According to HSE06@PBE, a sheet of CdSn3O4 (+2% uniaxial strain in its plane, at right angles to a shortest lattice vector, other dimensions held) has a calculated direct band gap of 2.678 eV.
When BiFeO3 (perovskite) is measured, the saturation moment per atom is 0.01 μB (in a saturating field, 5 K, weak ferromagnetism of canted antiferromagnet, epitaxial film, SQUID magnetometry). At the PBE level, rhombohedral BiFeO3 (biaxially strained by -4.5% in the (0001) plane) (remark: not the ground state) shows a magnetization M of 0.65 μ_B/atom.
According to revPBE+D3(BJ), Mg1 O2 Sn1 [P21/m, monoclinic] (under uniaxial strain of +1% in the [010] direction, other dimensions fixed) has a me* of 0.62 m_e.
At the PBE level, Hf3 N4 Ti1 [C2/m, monoclinic] (biaxially strained by +0.75% in the (010) plane) shows a density of states within about 0.2 eV of the Fermi energy of 0.381 states/eV per atom, an energy difference ΔE with respect to the unstrained lattice of 1.960 meV/atom and a mean biaxial stress (tension positive) of 3.682 GPa.
According to PBEsol, Al1 O4 Ta1 [Cmmm, orthorhombic] has an enthalpy of formation of -2.98 eV/atom.
According to PBE+D3, Cd1 O2 Sn1 [P4mm, tetragonal] (lattice fixed to that of SnZnO2) has a calculated VBM–CBM gap of 0.36 eV.
At the MACE-MPA-0 (machine-learned potential) level, Ag2 Ni3 Sn2 [Cm, monoclinic] (biaxially strained by -1.5% in the (010) plane) shows an energy difference ΔE with respect to the unstrained lattice of 2.555 meV/atom and a mean biaxial stress (tension positive) of -1.636 GPa.
At the MACE-MPA-0 (machine-learned potential) level, Co1 Ru1 Si4 [R-3m, rhombohedral] (remark: without LO-TO splitting) shows a top zone-centre optical mode of 334 1/cm.
According to LDA (VWN), Ge2 O6 Ta1 Ti1 [Fm-3m, cubic] (pressurized to 16 GPa) has a density of states within about 0.2 eV of the Fermi energy of 0.399 states/eV per atom.
According to HSE06, Al2 P1 Sb1 [P3m1, trigonal] has a calculated VBM–CBM gap of 0.94 eV.
According to MS2, a 2D sheet of Ge1 Sb2 Se4 (remark: doubtful) has an EA of 5.46 eV.
When InN (F-43m) is measured, the highest zone-centre phonon is 457 cm⁻¹ (film, Raman scattering). At the GFN1-xTB (tight binding) level, w-InN (biaxially strained by +1% in the (11-20) plane) (remark: without LO-TO splitting) shows a top zone-centre optical mode of 427 1/cm.
According to HSE06@PBE, AlGa3P4 [P-43m] (+3% biaxial strain in the (001) plane) has a calculated VBM–CBM gap of 1.80 eV.
According to GLLB-SC, InGaO3 [R-3] (+1.2% biaxial strain in the (0001) plane) has a me* of 0.24 m_e.
According to SCAN, As1 Ge1 P1 Zn1 [R3m, rhombohedral] has a density of states within about 0.2 eV of the Fermi energy of 0.200 states/eV per atom and an average Fermi velocity of 4.287 10⁵ m/s.
According to PBEsol+U, Zn2SSe [P-4m2] (+2.4% uniaxial strain along [001]) has a calculated direct band gap of 1.564 eV.
At the Stillinger-Weber (force field) level, ZnHgSeTe [P3m1] shows an elastic tensor component C44 of 20.04 GPa, a νH of 0.346, a longitudinal wave speed cL in a polycrystal of 3.379 km s⁻¹, a vt (polycrystal) of 1.641 km s⁻¹ and a ΘD (elastic) of 181.5 K.
According to PBE, Mn1 O3 Zr1 [R3c, rhombohedral] has a unit-cell edge length a of 5.405 Å, a c-axis lattice parameter of 14.60 Å, a calculated density of 5.239 g/cm^3, a nearest-neighbor distance averaged over all atoms of 2.070 Å, a shortest bond length from Zr to its first coordination sphere of 2.064 Å and a longest center-to-vertex distance in the Zr coordination polyhedron of 2.194 Å.
At the GFN1-xTB (tight binding) level, Ge1 Si1 Sn1 [P3m1, trigonal] (+2.4% axial strain in the [0001] direction) shows a volume per atom of 26.4 Å3/atom.
According to r2SCAN, Ca1 O6 Pb1 Sn2 [Pmm2, orthorhombic] has a calculated density of 7.143 g/cm^3, a nearest-neighbor distance averaged over all atoms of 2.122 Å, a unit-cell edge length a of 4.044 Å, a cell length b of 8.112 Å, a c-axis lattice parameter of 4.115 Å and a mean distance between the tin site and the 6 closest atoms of 2.045 Å.
According to PBE, a 2D sheet of In1 Te1 has an ionization potential of 5.42 eV.
At the SevenNet-l3i5 (machine-learned potential) level, Cs2AgYI6 [Fm-3m] shows a GH of 5.68 GPa, an E_VRH of 15.38 GPa, an elastic tensor component C11 of 26.33 GPa, an elastic tensor component C12 of 13.33 GPa, an elastic tensor component C44 of 5.19 GPa and a νH of 0.355.
At the TPSS level, SrZrN2 [P4/nmm] (at 20 GPa) shows a calculated VBM–CBM gap of 1.16 eV.
According to rev-vdW-DF2, WTiSe2Te2 [P3m1] has an enthalpy of formation of -0.54 eV/atom.